| Formula | Symmetry | System | lab value | Theory | Result |
|---|---|---|---|---|---|
| RhSbTe2S | Pnma | - | - | DFT-HSE06 | calculated lowest direct bandgap 0.66 eV; calculated band gap including spin-orbit coupling 0.20 eV |
| nickel titanium oxide Ni2TiO4 | Fd-3m | - | - | r²SCAN+U | calculated lowest direct bandgap 3.61 eV |
| cesium barium titanium selenide Cs2BaTiSe5 | P21 | - | - | DFT-HSE06 | calculated lowest direct bandgap 1.27 eV; calculated band gap including spin-orbit coupling 1.24 eV |
| ZrNBr | Pmmn | - | - | DFT-HSE06 | calculated lowest direct bandgap 2.88 eV |
| ScGeO2(BO3) | P21/c | - | - | DFT-r2SCAN | calculated lowest direct bandgap 4.47 eV |
| Zr2OSe3 | P-3m1 | - | - | r²SCAN+rVV10 | calculated lowest direct bandgap 0.99 eV |
| sodium aluminum hydride NaAlH4 | Imma | - | - | DFT-HSE06 | calculated lowest direct bandgap 6.17 eV |
| BiTiOsO6 | P1 | - | - | DFT-HSE06 | calculated lowest direct bandgap 2.33 eV; volumetric mass density 6.71 g cm⁻³ |
| CaMgRe2O6 | Pmc21 | - | - | DFT-HSE06 | calculated lowest direct bandgap 2.61 eV; volumetric mass density 8.01 g cm⁻³ |
| Zn4O2NF | Pc | - | - | DFT-HSE06 | calculated lowest direct bandgap 2.23 eV |
| lanthanum silver antimonide LaAg3Sb2 | P2/c | - | - | r²SCAN+rVV10 | calculated lowest direct bandgap 0.27 eV |
| molybdenum selenide MoSe4 | P1 | - | - | r²SCAN+rVV10 | calculated lowest direct bandgap 1.00 eV |
| β-MnO2 | P42/mnm | - | band gap = 0.25 eV (pyrolusite) | r²SCAN+U | calculated lowest direct bandgap 0.72 eV |
| Mn9Te2Cl16 | Pnnm | - | - | DFT-HSE06 | calculated lowest direct bandgap 1.81 eV |
| lithium calcium iron fluoride LiCaFeF6 | P-31c | - | - | r²SCAN+U | calculated lowest direct bandgap 4.05 eV |
| Ti2P4TeSe11 | P1 | - | - | r²SCANh | calculated lowest direct bandgap 1.88 eV; calculated band gap including spin-orbit coupling 1.80 eV; volumetric mass density 3.70 g cm⁻³; E_compound − E_competing phases 17 meV per atom |
| Cu2NbSbO6 | C2/m | - | - | SCAN | calculated lowest direct bandgap 1.65 eV |
| bismuth gold scandium oxide BiAuSc2O6 | Cmmm | - | - | r²SCAN+rVV10 | calculated lowest direct bandgap 2.26 eV |
| cobalt niobium fluoride CoNbF6 | I4/mmm | - | - | r²SCAN+U | calculated lowest direct bandgap 1.80 eV |
| PtSO4 | P42/m | - | - | HSEsol | calculated lowest direct bandgap 4.51 eV; calculated band gap including spin-orbit coupling 4.09 eV; volumetric mass density 5.84 g cm⁻³; E_compound − E_competing phases -71 meV per atom |
| CoSbO2(PO4) | I41/amd | - | - | r²SCAN+U+rVV10 | calculated lowest direct bandgap 2.23 eV |
| silver gallium aluminum telluride Ag2GaAlTe4 | I-4 | - | - | DFT-HSE06 | calculated lowest direct bandgap 1.64 eV |
| magnesium aluminum selenide MgAl2Se4 | P-3m1 | - | - | DFT-HSE06 | calculated lowest direct bandgap 2.05 eV; calculated band gap including spin-orbit coupling 1.91 eV |
| ReSi18N30H11 | P1 | - | - | DFT-HSE06 | calculated lowest direct bandgap 1.71 eV |
| NiTeO3 | P63 | - | - | r²SCAN+U | calculated lowest direct bandgap 3.86 eV |
| BiSb2Se5 | C2/m | no spin | - | r²SCAN+rVV10 | calculated lowest direct bandgap 0.62 eV |
| tin sulfide SnS3 | P21/m | - | - | DFT-HSE06 | calculated lowest direct bandgap 1.03 eV |
| Zn9Be2Mn2As2Te10 | P3m1 | - | - | DFT-HSE06 | calculated lowest direct bandgap 0.43 eV |
| TlBiZr2S6 | P21/m | no spin | - | r²SCAN+rVV10 | calculated lowest direct bandgap 1.51 eV |
| bismuth gallium oxide BiGa3O6 | Pna21 | no spin | - | r²SCAN+U+rVV10 | calculated lowest direct bandgap 3.22 eV |
| lanthanum copper sulfide LaCuS2 | P3m1 | - | - | DFT-r2SCAN | calculated lowest direct bandgap 2.19 eV |
| SiO2 | Ibam | - | SiO2 (P42/mnm): optical gap = 8.75 eV (single crystal, 290 K, optical absorption threshold) | DFT-HSE06 | calculated lowest direct bandgap 7.82 eV |